Simulation summary

PbC₁₁ (space group P-6m2) by GFN1-xTB (tight binding) → calculated E_gap 0.00 eV
B2 CoFe (space group Pm-3m), -3% biaxial strain in the (001) plane by r2SCAN → calculated E_gap 0.00 eV [lab value: unstrained CoFe (phase not stated): band gap = 0 eV (metallic, no gap)]
ZrMo3S8 (space group Pmm2) by GFN1-xTB (tight binding) (remark: doubtful: it relaxed to a cell whose proportions differ from the given one's by over 8%) → calculated E_gap 0.13 eV
LiGaO₂ (lithium gallate) (space group I4₁/amd) by HSE06@PBE → calculated E_gap 5.06 eV [lab value: LiGaO2 (Pna21): band gap = 5.6 eV (powder, optical band gap)]
CdBi₂Te₄, sheet, on the lattice of MnBi2Te4 by PBEsol → calculated E_gap 0.69 eV
LiAsF6 (space group R-3) by PBE0@PBE → calculated E_gap 9.02 eV
SiSe₂ (silicon diselenide) (space group I-42d) by HSE06+D3(BJ) → calculated E_gap 3.41 eV [lab value: SiSe2 (phase not stated): band gap = 2.4 eV]
K₄ZnBiAs (space group R3m), -0.5% biaxial strain in the (10-10) plane by HSE06@PBE → calculated E_gap 0.98 eV
Sn₅SiGe₆ (space group P31m), +1% biaxial strain in the (0001) plane by HSEsol (remark: doubtful: the step to a band edge, which was taken from another method's bands, may not hold here) → calculated E_gap 0.00 eV
CsGaOS (space group Pmm2) by PBEsol (remark: doubtful: the gap is so narrow that the bands may be crossed or inverted) → calculated E_gap 0.04 eV
Si₃Ge₂Sn (space group Imm2), -2.4% uniaxial strain along [100], other dimensions held by PBE0 (remark: doubtful: the step to a band edge, which was taken from another method's bands, may not hold here) → calculated E_gap 1.45 eV
Ge₂SiN₄ (space group Cc), +2.4% biaxial strain in the (001) plane by HSE06@PBE → calculated E_gap 3.53 eV
SiSn (space group P6₃mc), started as P63mc (form 1) by PBE → calculated E_gap 0.40 eV
ZrGeN₂ (space group P4/mmm) by HSE06 → calculated E_gap 0.00 eV
GeSiC2 (space group P-4m2), -0.75% biaxial strain in the (001) plane by PBE → calculated E_gap 1.43 eV
AlNb (space group P4/mmm), on the lattice of AlMn by PBE → calculated E_gap 0.00 eV
Ag₂F₃ (space group R-3c) by HSEsol → calculated E_gap 0.00 eV
PtZr (space group Pm-3m) by LAK → calculated E_gap 0.00 eV [lab value: PtZr (Cmcm): band gap = 0 eV (a metal, no gap)]
Si2N2O (space group Cmc21), +2% uniaxial strain along [100], other dimensions held by PBE → calculated E_gap 4.68 eV
h-BN-type magnesium oxide, -1.6% biaxial strain in the (11-20) plane by PBE → calculated E_gap 3.38 eV [lab value: unstrained MgO (Fm-3m): band gap = 8.0 eV (probably optical gap)]
AlVAs₂I₂ (space group Amm2), -1.5% uniaxial strain along [100] by PBE+D3(BJ) → calculated E_gap 0.00 eV
Ga₂S₂Te (space group I4₁md) by LDA → calculated E_gap 1.96 eV
Sr2ZnN2 (space group I4/mmm) by HSE06@PBE → calculated E_gap 1.75 eV
wurtzite aluminum antimonide (space group P6₃mc) by RPBE → calculated E_gap 1.04 eV [lab value: AlSb (phase not stated): band gap = 1.6 eV (indirect, conduction minimum at X)]
Mg₃ZnO₄ (space group R-3m) by PBE0 → calculated E_gap 5.85 eV
RbAu₃Se₂ (space group P-3m1), +2.4% biaxial strain in the (0001) plane by GW (G₀W₀@PBE) → calculated E_gap 1.86 eV
Sr₂ZrNbO₆ (space group P4/mmm), at 16 GPa by rev-vdW-DF2 → calculated E_gap 0.00 eV
Mo₂SSe₃ (space group P3m1) by vdW-DF-cx → calculated E_gap 0.64 eV
h-barium titanate by HSE06 → calculated E_gap 3.31 eV [lab value: BaTiO3 (tetragonal perovskite): band gap = 3.2 eV (approximate value)]
CsCuH₂O₂ (space group C2) by PBEsol+D3 → calculated E_gap 2.36 eV
RbAs (space group P2₁2₁2₁), at 3 GPa by HSE06@PBE → calculated E_gap 1.42 eV
BaPbHfZrO6 (space group Pmmm), +3% biaxial strain in the (001) plane by PBEsol → calculated E_gap 3.15 eV